Computed values

- andalusite (Al2SiO5), at 4 GPa: DFT-PBEsol cell volume per atom 10.5 Å^3/atom; vs lab value: Al2SiO5 (Pnnm) at ambient pressure: volume 10.71 Å³/atom (295 K, diffraction)